At the MACE-MPA-0 (machine-learned potential) level, rock-salt cadmium telluride (Fm-3m, cubic) shows a shear modulus (Hill average) of 18.98 GPa, a Young's modulus (Hill average) of 49.82 GPa, an elastic constant C11 of 75.06 GPa, an elastic constant C12 of 28.78 GPa, an elastic constant C44 of 16.63 GPa and a Poisson's ratio (Hill average) of 0.312. In experiments on CdTe (F-43m), the shear modulus is 14.2 GPa and the Young's modulus is 38 GPa (polycrystal, 298 K). In experiments on CdTe (zincblende, F-43m), the Poisson's ratio is 0.41. At the PBEsol+SOC level, tetragonal RbGdTe4(1 0 0) (P4/nbm, tetragonal) (thickness t = 10.1 Å) shows a surface energy of 0.42 J/m2. At the LDA+U level, Fe_V in trigonal UV2O6 (P-31m, trigonal) (site fraction 1/6) (remark: doubtful) shows a density of states within about 0.4 eV of the Fermi level of 0.620 states/eV per atom and a spin polarisation near the Fermi level of 39.91 %. At the HSE06 level, trigonal AuCuInSn3 (P3m1, trigonal) shows a density of states within about 0.4 eV of the Fermi level of 0.326 states/eV per atom. At the HSE06 level, H_O (site 2 of 3) in monoclinic calcium orthotellurate (Ca3TeO6) (P21/c, monoclinic) (site fraction 1/24) shows a calculated widest gap near the Fermi level of 2.692 eV, a calculated gap between filled and empty levels of 1.281 eV, a net spin moment of the cell of 1 μB and a largest spin moment on one atom of 0.142 μB. According to r2SCAN, Si_S (site 6 of 8) in trigonal zinc sulfide (ZnS) (P3m1, trigonal) (site fraction 1/24) has a lattice constant a of 3.802 Å, a lattice constant c of 25.16 Å, a mean distance from the doped site to its 4 nearest neighbours of 2.426 Å and a change in volume per atom of 0.748 %. At the optB88-vdW level, Cd_Bi in tetradymite-type Bi2Te2Se (R-3m, rhombohedral) (site fraction 1/14) (remark: doubtful: it includes the strain energy of another functional's geometry) shows a substitution energy of 0.47 eV. According to PBEsol, V_P⁰ in monoclinic Mo4As3P (Pm, monoclinic) (32 atoms/cell) has a density of states within about 0.4 eV of the Fermi level of 0.647 states/eV per atom. According to r2SCAN, a neutral S interstitial in InGaZnO4 (R3m) (28-atom cell, from the pure elements) has a formation energy of 4.26 eV. According to r2SCAN+D3(BJ)-ATM, tetragonal BaAu2GeSn (P4/nmm, tetragonal) has a density of states within about 0.4 eV of the Fermi level of 0.406 states/eV per atom. At the HSE06 level, trigonal BaSrPt2Ga2(11-20) (P-3m1, trigonal) (thickness t = 10.9 Å) shows a calculated band gap of 0.00 eV. According to r2SCAN+rVV10, the (11-20) surface of HfV3In2C2 (P3m1) (4.6 Å film) has a work function of 3.94 eV. According to r2SCAN, the (100) surface of Ca4GeS5 (I4) (4.4 Å film) has an ionization energy of 4.41 eV. According to PBEsol, HfAgZn (P4/nmm) has a formation energy of -0.11 eV/atom. At the HSE06 level, the (010) surface of MgSe2 (C2/m) (8.9 Å film) (remark: doubtful: it includes the strain energy of another functional's geometry) shows a surface energy of 0.47 J/m2. According to HSE06, Li_Si in stishovite (silica) (P42/mnm, tetragonal) (site fraction 1/8) has a calculated widest gap near the Fermi level of 5.899 eV, a calculated gap between filled and empty levels of 0.000 eV, a net spin moment of the cell of 3 μB and a largest spin moment on one atom of 0.362 μB. In the lab, undoped SiO2 (P42/mnm) shows an optical gap of 8.75 eV (single crystal, 290 K, optical absorption threshold). At the HSE06 level, V_Pd⁰ (site 3 of 3) in orthorhombic La2Pd4Ga3Si (C222, orthorhombic) (30-atom supercell, referenced to the pure elements) (remark: doubtful: it includes the strain energy of another functional's geometry) shows a formation energy of 2.24 eV. According to optB88-vdW, monoclinic TaNb2MoGe8 (Pm, monoclinic) has a density of states within about 0.4 eV of the Fermi level of 0.482 states/eV per atom. According to LDA, hexagonal Fe7Co(11-20) (P-6m2, hexagonal) (thickness t = 4.9 Å) (remark: doubtful) has a density of states within about 0.2 eV of the Fermi level of 2.250 states/eV per atom. At the MS0 level, Al_Hg in tetragonal AgHg2TlS4 (I-42m, tetragonal) (site fraction 1/8) (remark: doubtful: it includes the strain energy of another functional's geometry) shows a substitution energy of -2.21 eV. According to PBEsol, Ag2SiSe3 (P21/c) has a hole mass (harmonic mean over directions) of 0.915 m_e, a shear modulus (Hill average) of 14.37 GPa, a Young's modulus (Hill average) of 38.25 GPa, a Poisson's ratio (Hill average) of 0.331 and a longitudinal speed of sound in a polycrystal of 3.151 km/s. At the r2SCAN level, the (101) surface of GdFe2B2 (I4/mmm) (13.4 Å film) shows a surface energy of 2.09 J/m2. At the PBEsol level, V_Ta⁰ in rhombohedral Mg5Ta3N8 (R-3m, rhombohedral) (32-atom supercell, referenced to the pure elements) shows a formation energy of 9.00 eV. At the HSE06 level, monoclinic La4SbTe2S (P2/m, monoclinic) shows a calculated band gap of 0.00 eV.